Computed values

We ran r²SCAN on In5N2P3 (space group Cm) (-2% biaxial strain in the (11-20) plane) and found that its density of states N(E) averaged over approximately EF ± 0.2 eV is 0.060 states/eV per atom, its strain-induced change in total energy is 8.257 meV per atom and its mean in-plane normal stress in the tension-positive convention is -3.189 GPa.

We ran GGA-PBEsol on YInAl₂N₄ (space group No. 160) and found that its V/N is 11 A^3/atom.

We ran r²SCAN on PbHg₅S₆ (space group No. 6) and found that its electron band mass is 0.23 m_0.

When Ba₂TiMnSb₄ (space group No. 119) is calculated with r²SCAN (remark: doubtful), the magnetic moment is 0.4 Bohr magnetons per atom.

We ran LDA on Pb₃ZrTi₂O₉ (space group No. 6) (+1.6% [001] uniaxial strain) and found that its calculated minimum vertical band gap is 2.173 eV.

We ran GGA-PBE on sinoite (disilicon dinitride oxide) and found that its calculated bandgap energy is 4.9 eV.

We ran LAK on CsLaSeTe (space group No. 25) and found that its calculated bandgap energy is 2.0 eV.

We ran PW91 on L12 Pt₃Sn ((110) in-plane biaxial strain of -2.25%) and found that its density of states N(E) averaged over approximately EF ± 0.2 eV is 0.308 states/eV per atom, its average band velocity magnitude at EF is 3.032 10⁵ m/s, its strain-induced change in total energy is 12.85 meV per atom and its mean in-plane normal stress in the tension-positive convention is -5.200 GPa.

We ran GGA-PBE on CsPbFBr₂ (space group No. 123) (-1.5% [110] uniaxial strain) and found that its hole effective mass (harmonic mean over directions) is 0.230 m_0, its strain-induced change in total energy is 0.492 meV per atom and its uniaxial stress (tension positive) is -0.263 GPa.

We ran PBE+D3(BJ) on sulfur (space group No. 55) (-1% [001] uniaxial strain) and found that its density of states N(E) averaged over approximately EF ± 0.2 eV is 0.474 states/eV per atom, its average band velocity magnitude at EF is 7.545 10⁵ m/s and its uniaxial stress (tension positive) is -2.611 GPa.

We ran r2SCAN+rVV10 on MnCd₂S₃ (space group No. 119) and found that its electron band mass is 0.26 m_0.

When CaLa₄CdSe₈ (space group No. 82) is calculated with GGA-PBE, the electron band mass is 0.31 m_0.

We ran GGA-PBEsol on NiZn₄ (space group No. 229) and found that its lowest zone-center optical phonon frequency (negative if imaginary) is -38.52 1/cm.

When a free-standing 2D crystal of molybdenum diselenide (lattice fixed to that of MoS₂) is calculated with GGA-PBE, the avg. NN distance rNN is 2.518 Å, the z_max − z_min of the atomic positions is 3.443 Å and the average of the 3 shortest interatomic distances from the Se site is 2.518 Å.

When ordered Mg₀.₅Zn₀.₅SnO₃ (space group No. 8) is calculated with MACE-MPA-0+D3(BJ) (machine-learned potential), the VRH shear modulus G is 23.71 GPa, the E_VRH is 65.77 GPa, the Hill-averaged Poisson ratio is 0.387, the polycrystalline longitudinal sound velocity is 4.712 km/s, the aggregate shear-wave velocity VS is 2.021 km/s and the ΘD (elastic) is 296.1 K.

When GaPt₇ (space group No. 225) is calculated with GFN1-xTB (tight binding), the lowest zone-center optical phonon frequency (negative if imaginary) is 67.47 1/cm.

When lanthanum hexaboride (space group No. 221) is calculated with BLYP, the V/N is 10 A^3/atom. Experiment gives it a volume of 10.26 Å³/atom (diffraction).

We ran GGA-PBEsol on fluorite hafnium oxide and found that its formation energy is -3.6 eV per atom. When HfO2 (phase not stated) is measured, the formation enthalpy is -273.6 kcal/mol (298.15 K, combustion calorimetry).

When B2 W₀.₅Mo₀.₅ (space group No. 221) is calculated with GGA-PBEsol (remark: without LO-TO splitting), the highest phonon wavenumber at q = 0 (without LO–TO splitting) is 187 1/cm.

When Ag₅VF₈ (space group No. 5) is calculated with PBE+U, the max. atomic spin moment ms is 1.900 μB.

We ran r²SCAN on NbMn₂ (space group No. 194) and found that its calculated bandgap energy is 0.0 eV.

When β-tin nitride (space group No. 176) is calculated with mBJ (remark: doubtful), the hole effective mass (harmonic mean over directions) is 2.601 m_0.

When NaLaPb₂O₆ (space group No. 121) is calculated with mBJ, the calculated minimum vertical band gap is 0.516 eV.

We ran GGA-PBE on Zn4AlVO8 (space group P2/m) (+1.6% uniaxial strain along [001]) and found that its a-axis lattice constant is 5.229 Å, its b lattice parameter is 2.970 Å, its lattice parameter c is 9.578 Å, its density is 5.234 g/cc, its avg. NN distance rNN is 1.909 Å and its shortest Al–neighbor distance in the first coordination shell is 1.936 Å.

We ran r²SCAN on Pb₃Ti₂SnO₉ (space group No. 6) ((001) in-plane biaxial strain of +0.75%) and found that its a-axis lattice constant is 5.784 Å, its b lattice parameter is 4.003 Å, its lattice parameter c is 8.896 Å, its density is 8.217 g/cc, its avg. NN distance rNN is 2.033 Å and its shortest Ti–neighbor distance in the first coordination shell is 1.782 Å.

When Au₅CuSn₆ (space group No. 164) is calculated with vdW-DF, the density of states N(E) averaged over approximately EF ± 0.4 eV is 0.386 states/eV per atom.

When PbSiP₂ (space group No. 156) ((0001) biaxial strain, ε∥ = -1.5%, ε⊥ = 0) is calculated with optB88-vdW, the density of states N(E) averaged over approximately EF ± 0.2 eV is 0.095 states/eV per atom.

When cerium hexaboride (space group No. 221) (+0.5% [111] uniaxial strain) is calculated with GGA-PBE, the max. atomic spin moment ms is 0.690 μB, the strain-induced change in total energy is 0.131 meV per atom and the uniaxial stress (tension positive) is 0.928 GPa. Experimentally, unstrained CeB6 (CaB6 type, Pm-3m) has an ordered moment of 0.7 μB (for Ce, 1.3 K).

We ran GGA-PBE on ScSr₂TaO₆ (space group No. 25) (+1.5% [100] uniaxial strain) and found that its a-axis lattice constant is 4.128 Å, its b lattice parameter is 8.204 Å, its lattice parameter c is 4.060 Å, its density is 6.003 g/cc, its avg. NN distance rNN is 2.143 Å and its shortest Ta–neighbor distance in the first coordination shell is 1.954 Å.

We ran WC on Mg2SSe (space group P4/mmm) (-1.5% uniaxial strain along [110]) and found that its electron band mass is 0.32 m_0.

When Ta₂NbN₃ (space group No. 155) ((101̄0) biaxial strain, ε∥ = +1.6%, ε⊥ = 0) is calculated with LDA (remark: without LO-TO splitting), the highest phonon wavenumber at q = 0 (without LO–TO splitting) is 567 1/cm.

When sodium sulfide (space group No. 194) (under 8 GPa) is calculated with GGA-PBE, the dilatation ΔV/V is -17.77 %.